Calculated properties

Ba2ZrTiO6 (Amm2)
functional: PBE
remark: doubtful
hole mass (harmonic mean over directions): 1.324 m_e

rock salt niobium(IV) carbide (0 0 1) surface (Fm3̄m, no. 225), d_slab = 13.5 Å
functional: PBE
density of states at the Fermi level: 0.324 states/eV per atom

Mo₃ReS₇Te (P3m1, no. 156), neutral fluorine interstitial defect, relative to the pure elements, supercell of 36 atoms
functional: r²SCAN
remark: doubtful: it includes the strain energy of another functional's geometry
defect formation energy: -2.11 eV

K₃Li₃PAs (R3m, no. 160), tellurium atom occupying an arsenic lattice site, 1-in-4 replacement
functional: PBEsol
theoretical widest gap near the Fermi level: 0.940 eV
theoretical gap between filled and empty levels: 0.000 eV

TiIrSi2 (Pmc21), (010) surface, 9.3 Å film
functional: PBEsol
density of states within about 0.2 eV of the Fermi level: 0.704 states/eV per atom

PbBr2 (Pnma), sheet, 2 layers
functional: rev-vdW-DF2
ionization energy: 7.04 eV

CoNiSi₄ (R3̄m, no. 166), neutral cobalt-on-nickel antisite defect, relative to the pure elements, supercell of 24 atoms
functional: LDA
defect formation energy: -0.40 eV

wurtzite AlSb (P63mc), (11-20) surface, 4.4 Å film
functional: r²SCAN
surface energy: 0.52 J/m2

defect chalcopyrite cadmium selenogallate (I4̄, no. 82)
functional: r²SCAN
volume: 26.1 Å³/atom
experiment: volume = 25.28 Å³/atom (diffraction)

CoCuAl2 (Cmme), (110) surface, 8.5 Å film
functional: MACE-MPA-0 (machine-learned potential)
surface energy: 1.46 J/m2

beta-GaSe (P63/mmc), sheet, 3 layers
functional: PET-MAD-S 1.6+D3(BJ) (machine-learned potential)
cleavage energy: 0.32 J/m2

GaAl₃P₂Sb₂ (112̄0) surface (R3m, no. 160), d_slab = 4.2 Å
functional: PBE
surface energy: 0.42 J/m2

lonsdaleite-type elemental tin
functional: PET-OMat-S (machine-learned potential)
volume: 36.8 Å³/atom
experiment: Sn (I41/amd): volume = 27.06 Å³/atom (298 K, diffraction)

HfO₂ (hafnium dioxide) (P4₂/nmc, no. 137), (1 0 0) face, d_slab = 3.5 Å
functional: MS2
electron affinity: 1.96 eV
experiment: HfO2 (phase not stated): electron affinity = 2.5 eV

WMoCuAl₅ (P4/mmm, no. 123)
functional: PBEsol
lattice constant a: 3.755 Å
lattice constant c: 8.179 Å

Fe (elemental iron) (Fm3̄m, no. 225), (0 0 1) face, d_slab = 3.4 Å
functional: PBE
remark: doubtful: it includes the strain energy of another functional's geometry
surface energy: 2.07 J/m2
experiment: Fe (phase not stated): mean surface energy = 2.1 J/m² (generally measured just below melting point)

TlAuP₂ (112̄0) surface (R3m, no. 160), d_slab = 8.1 Å
functional: PBE+D3
remark: doubtful: it includes the strain energy of another functional's geometry
surface energy: 0.62 J/m2

LiYAlSi₂ (Imm2, no. 44), neutral lithium-on-aluminum antisite defect, relative to the pure elements, supercell of 35 atoms
functional: PBE
defect formation energy: 0.02 eV

InAl2N3 (P3m1)
functional: PBEsol+D3(BJ)
theoretical band gap: 1.06 eV

GaAl₃PAs₃ (Cm, no. 8)
functional: HSE06@PBE
theoretical smallest direct gap: 2.150 eV

WTiO₄ (1 0 0) surface (Imm2, no. 44), d_slab = 6.0 Å
functional: revPBE
remark: doubtful: it includes the strain energy of another functional's geometry
surface energy: 0.43 J/m2

Zn₅S₃SeTe (0 1 0) surface (Imm2, no. 44), d_slab = 3.9 Å
functional: HSEsol
theoretical smallest direct gap: 2.777 eV

CaCuP (P63/mmc), (11-20) surface, 6.1 Å film
functional: rev-vdW-DF2
ionization energy: 4.36 eV

Ta₃WC₂ (P3m1, no. 156), neutral carbon vacancy defect (next to 3 Ta and 3 W), 24-atom simulation cell
functional: SCAN
density of states within about 0.4 eV of the Fermi level: 0.461 states/eV per atom

AuCuSn2 (P-6m2), neutral Au-on-Sn antisite (next to 3 Au and 3 Cu), 32-atom cell, from the pure elements
functional: MACE-MPA-0 (machine-learned potential)
defect formation energy: 0.38 eV

HfGeO4 (I41/a), neutral Hf vacancy, 24-atom cell
functional: PBEsol
theoretical widest gap near the Fermi level: 3.081 eV
theoretical gap between filled and empty levels: 0.000 eV

Mg2Cd2Se3Te (P3m1), (11-20) surface, 11.0 Å film
functional: HSE06@PBE
theoretical smallest direct gap: 2.426 eV

KLiNb2O6 (C2)
functional: r²SCAN
mean electron mass: 2.69 m_e

L10 CoPt (P4/mmm, no. 123)
functional: WC
net moment: 1.13 μB/atom
experiment: net moment = 1.2 μB/atom

VTaO₄ (I4̄m2, no. 119)
functional: PBE
net moment: 0.33 μB/atom

Ba₂LaNbO₆ (C2/m, no. 12), neutral oxygen vacancy defect (3-fold site), 30-atom simulation cell
functional: PBE
remark: doubtful: the moment doesn't fit the electron count, so bands are partly filled on this k-mesh
net spin moment of the cell: 0.695 μB
largest spin moment on one atom: 0.065 μB

Rb₂K₃Cl₅ (0 1 0) surface (C2/m, no. 12), d_slab = 5.3 Å
functional: PBEsol
electron affinity: 1.27 eV